perovskite CaNiH$_{3}$ by r²SCAN -> least plasma energy over polarisations 5.23 eV, ratio of the second-greatest to the greatest of the three principal plasma energies 1, share of sunlight that a flat surface absorbs 39 %, transmittance of daylight through a film 200 nm thick 6 %, plasmonic quality −ε1/ε2 at 555 nm 0.00, reflectance at 555 nm 13 %
SrLaYSe$_{4}$ (I2$_{1}$2$_{1}$2$_{1}$, #24) by r2SCAN with the gap of HSE06, with independent particles -> film's extinction coefficient k at 248 nm 1.85, film's refractive index n at 248 nm 2.82
Bi(IO3)(SO4) (P21/c) by r2SCAN+rVV10 -> volume 13.1 Å³ per atom
Hf$_{3}$Be$_{3}$C$_{5}$ (R3m, #160) by r²SCAN -> volume 10.6 Å³ per atom
MgZnS$_{2}$ (Pmc2$_{1}$, #26) by ensemble Monte Carlo (on r2SCAN's valleys corrected by HSE06) -> mean velocity of electrons over their first 50 nm at 100 kV/cm 1.66 10⁷ cm/s, drift velocity of electrons at 100 kV/cm 1.85 10⁷ cm/s
Cu$_{3}$TaTe$_{3}$Se (R3m, #160), temperature: 600, bands: hse06, carriers: holes, doping: 19 by strained cells' stresses (r2SCAN+rVV10) -> longitudinal modulus, as AMSET was given it 71 GPa
monoclinic Co$_{4}$Al$_{13}$ (C2/m, #12), (100) surface plane, without spin polarization by r²SCAN -> work function 4.23 eV
SiBCP (P3m1, #156) by HSE -> calculated band gap 1.45 eV
Zn4Ge3Se10 (I-42d) by r2SCAN+rVV10 -> energy of formation -0.54 eV per atom
Na$_{2}$LuS$_{2}$ (P-3m1, #164), spin-orbit: if heavy by the Boltzmann equation for a metal (on r2SCAN's electron-phonon coupling, with PBEsol's spin-orbit correction) -> phonon-limited resistivity at 300 K in r2SCAN, with any correction for spin-orbit coupling 26.19 μΩ cm, phonon-limited resistivity at 300 K along the best direction 17.52 μΩ cm, ratio of the highest to the lowest resistivity by direction 148.57, mean free path of electrons at 300 K in r2SCAN, with any correction for spin-orbit coupling 21.4 nm, Drude lifetime of the electrons at 300 K in r2SCAN, with any correction for spin-orbit coupling 31.3 fs, resistivity at 300 K of a square wire 8 nm wide in r2SCAN, with any correction for spin-orbit coupling 41.5 μΩ cm
orpiment (As$_{2}$S$_{3}$) (P2$_{1}$/c, #14), temperature: 600, bands: hse06, doping: 21 by Boltzmann transport with scattering in proportion to the density of states (r2SCAN's bands fitted to HSE06's, with spin-orbit coupling) -> Seebeck coefficient with 10²¹ electrons per cm³ at 600 K, with scattering in proportion to the density of states -122 μV/K, Seebeck coefficient with 10²¹ holes per cm³ at 600 K, with scattering in proportion to the density of states 36 μV/K
TiO$_{2}$ (Pbcn, #60) by HSE -> static permittivity 300.7 [measured: TiO2 (phase not stated): static permittivity = 96 (ceramic, at 6 GHz, ±5%)]
TlNbI$_{3}$Br$_{2}$Cl (Cc, #9), (11-3) surface plane by r2SCAN+rVV10 (remark: may be polar) -> surface energy 0.20 J/m²
KYCu$_{2}$P$_{2}$ (P-3m1, #164) by r2SCAN+rVV10 -> net moment 0.00 μB per atom
PtPo7O16 (C2/c) by r²SCAN -> density 9.39 g/cm³, energy above competing phases 22 meV/atom, cohesive energy 3.77 eV/atom
BaTi$_{2}$O$_{5}$ (Cmcm, #63) by r²SCAN -> volume 12.8 Å³ per atom [measured: BaTi2O5 (C2): volume = 12.70 Å³/atom (293 K, diffraction)]
LiNi$_{12}$O$_{13}$ (R-3, #148) by r²SCAN -> shear modulus 96 GPa, Young's modulus 251 GPa
LaNiGe$_{3}$ (I4mm, #107) by GGA-PBEsol -> volume 18.3 Å³ per atom
CdIn (R-3m, #166), (11-20) surface plane by r2SCAN+rVV10 -> work function 3.99 eV
Lu$_{2}$HfS$_{5}$ (Cmcm, #63) by r²SCAN -> density 5.57 g/cm³, energy above competing phases 76 meV/atom, cohesive energy 5.77 eV/atom
Ba$_{3}$(AsO$_{4}$)$_{2}$ (R-3m, #166), temperature: 900, bands: hse06, carriers: electrons, doping: 19 by AMSET without the carriers' screening of phonons (r2SCAN's bands fitted to HSE06's, with spin-orbit coupling) -> mobility of electrons at 900 K by AMSET 4 cm²/(V s), mobility of electrons at 900 K by AMSET along the second-best axis 4 cm²/(V s), share of polar phonons in the pure crystal's scattering of electrons at 900 K 99 %, rate at which polar phonons scatter electrons in the pure crystal at 900 K 949.7 per ps, mobility with 10¹⁹ electrons per cm³ at 900 K by AMSET 4 cm²/(V s), conductivity with 10¹⁹ electrons per cm³ at 900 K by AMSET 6 S/cm
ZnWN$_{2}$ (P6$_{3}$/mmc, #194) by AMSET without the carriers' screening of phonons (r2SCAN's bands fitted to HSE06's, with spin-orbit coupling) -> share of polar phonons in the pure crystal's scattering of holes at 600 K 99 %, ratio of the best axis's peak power factor with holes at 600 K by AMSET to the worst axis's at that doping 1.2, peak power factor with holes at 600 K by AMSET along the best axis 8.5 μW/(cm K²), conductivity with 10¹⁹ holes per cm³ at 600 K by AMSET 30 S/cm, mobility with 10¹⁹ holes per cm³ at 600 K by AMSET 19 cm²/(V s)
Ba3IrN3 (P63/m) by r²SCAN -> bulk modulus 57 GPa
LaNiPO (P4/nmm) by r²SCAN -> shear modulus 50 GPa, Young's modulus 129 GPa